DFT results

At the r2SCAN meta-GGA level, Au3Ba2 [R-3m] shows a cell volume per atom of 32.1 Å^3/atom.

According to DFT (PBEsol), ordered RbCl0.25Br0.75 [Pm-3m] (+2.4% [110] uniaxial strain, lateral dimensions fixed) has a lowest zone-centre optic mode frequency (negative when imaginary) of 31.93 cm-1.

According to DFT (PBEsol), Bi2Au3Na2Cs [R-3m] (remark: doubtful: it relaxed to a cell whose proportions differ from the given one's by over 8%) has a cell volume per atom of 28.5 Å^3/atom.

At the HSE06 hybrid DFT level, W2TiTa [Fm-3m] shows an elastic tensor component C44 of 64.54 GPa, a Hill-averaged Poisson ratio of 0.380, a polycrystalline longitudinal elastic wave velocity vl of 4.515 km/s, a S-wave velocity of the polycrystalline material of 1.990 km/s and a Debye temperature from elastic wave velocities of 263.7 K.

According to r2SCAN meta-GGA, In2Ba [Imma] ((001) biaxial strain, ε = +1.5%) has a cell volume per atom of 33.2 Å^3/atom.

According to HSE06 hybrid DFT, Mg4BaGe2Si [P4/mmm] (remark: without LO-TO splitting) has a highest-frequency Γ mode without LO–TO splitting of 317 cm-1.

As measured, ZnSiN2 (Pna21) has a refractive index of 2.205 (film, at 676.4 nm, along c, TE max guided mode, assumed to be n_z). At the DFT (PBEsol) level, chalcopyrite ZnSiN2 ((001) biaxial strain, ε = -1.2%) shows a long-wavelength refractive index n∞ averaged over polarisation directions of 2.282 and a linear birefringence (e-ray index minus o-ray index) of -0.024.

At the PET-OMAD-S+D3(BJ) (machine-learned potential) level, Pb3Zn2Te5 [I-4m2] shows a formation energy of -0.05 eV atom⁻¹.

According to DFT (PBEsol), MgZn3Ge2O8 [R-3m] has a computed bandgap of 1.65 eV.

According to optPBE-vdW, B2Sc3N5 [R3m] has a formation energy of -0.92 eV atom⁻¹.

According to r2SCAN+rVV10, Sc4Ba3O9 [R-3] has a hole effective mass (harmonic mean over directions) of 1.356 m0.

At the HSE06 hybrid DFT level, ordered In0.4Al0.6As [I-4m2] (at 3 GPa) shows a lowest zone-centre optic mode frequency (negative when imaginary) of 49.65 cm-1.

At the PET-OMat-S (machine-learned potential) level, Al3Ni2Mn [P4/mmm] shows an elastic tensor component C44 of 122.7 GPa, a Hill-averaged Poisson ratio of 0.294, a polycrystalline longitudinal elastic wave velocity vl of 6.668 km/s, a S-wave velocity of the polycrystalline material of 3.604 km/s and a Debye temperature from elastic wave velocities of 517.7 K.

According to r2SCAN+rVV10, GeSiC2 [P-6m2] (-1% uniaxial strain along [11-20]) has a cell volume per atom of 15.0 Å^3/atom.

At the r2SCAN meta-GGA level, Al3As2N [Cmc2_1] shows a mean phonon thermal conductivity κph at a temperature of 300 K of 38.73 W m⁻¹ K⁻¹ and a mean κ_lat of the monoisotopic crystal at T = 300 K of 38.73 W m⁻¹ K⁻¹.

According to AM05, MgSiF6 [R-3] has a formation energy of -3.41 eV atom⁻¹.

According to mBEEF, LuAlTa2O8 [Cmmm] (remark: doubtful: it includes the strain energy of another functional's geometry) has a formation energy of -3.23 eV atom⁻¹.

At the HSE06 hybrid DFT level, Cu4TiSc3 [P4/mmm] shows a magnetic moment of 0.22 μB/atom.

At the DFT (PBEsol) level, RbCu3SSe [P3m1] shows a formation energy of -0.43 eV atom⁻¹.

According to DFT (PBEsol), RuCo3GeSi3 [R3] has a magnetic moment of 0.11 μB/atom.

According to DFT (PBEsol), AgRb2CsF4 [Imm2] has a formation energy of -2.19 eV atom⁻¹.

According to PET-OMat-S (machine-learned potential), LaLiTe2 [P3m1] has an elastic tensor component C44 of 2.94 GPa and a Hill-averaged Poisson ratio of 0.354.

As measured, LaNbO4 (C2/c) has a volume of 13.85 Å³/atom (diffraction). According to PET-OMAD-S+D3(BJ) (machine-learned potential), LaNbO4 [I41/amd] has a cell volume per atom of 16.4 Å^3/atom.

At the DFT (PBEsol) level, In3AlSb2As2 [R3m] (-1.2% biaxial strain in the (0001) plane) shows a lowest zone-centre optic mode frequency (negative when imaginary) of 26.85 cm-1.

According to HSE06 hybrid DFT, RaSe2 [C2/c] has a computed bandgap of 1.81 eV.

In the lab, unstrained GaSe (hexagonal layered (beta), P63/mmc) shows a highest zone-centre phonon of 306.4 cm⁻¹ (single crystal, Raman scattering). At the HSE06+D3 level, beta-GaSe [P6_3/mmc] ((10-10) biaxial strain, ε = -1%) (remark: without LO-TO splitting) shows a highest-frequency Γ mode without LO–TO splitting of 315 cm-1.

According to PET-MAD-S 1.6 (machine-learned potential), Ga2AlN2P [Imm2] has an incompressibility of 141 GPa.

According to PET-OMat-S (machine-learned potential), ordered ScAl0.5In0.5 [Fm-3m] has a lowest zone-centre optic mode frequency (negative when imaginary) of 166.3 cm-1.

According to DFT (PBEsol), PdNb2 [I4/mcm] ((001) biaxial strain, ε = -2.4%) has a N(E) within ~0.2 eV of EF of 1.139 states/eV per atom, an E_strained − E_unstrained of 23.68 meV/atom and an average in-plane normal stress (+ tensile, − compressive) of -9.556 GPa.

At the r2SCAN meta-GGA level, V3TaHf2N6 [R32] (same cell size and shape as Hf2TaNb3N6) (remark: doubtful) shows a phonon-induced electrical resistivity parallel to the basal plane at 300 K of 191.3 μΩ-cm, an e-ph resistivity at 300 K (I ∥ c) of 127.8 μΩ-cm, an electron-phonon coupling strength λ of 0.896 and an average distance an electron travels between collisions at 300 K of 1.321 nm.

According to HSE06 hybrid DFT, Mg4STe3 [P3m1] has a computed bandgap of 2.71 eV.

At the r2SCAN meta-GGA level, Mn2Sc3Mg [P4/mmm] (remark: doubtful: it relaxed to a cell whose proportions differ from the given one's by over 8%) shows a N(E) within ~0.2 eV of EF of 1.003 states/eV per atom, a spin polarization around the Fermi energy of -29.13 %, a Hill-averaged shear modulus GH of 33.34 GPa, an E_VRH of 83.33 GPa, an elastic tensor component C11 of 90.74 GPa and an elastic tensor component C12 of 40.21 GPa.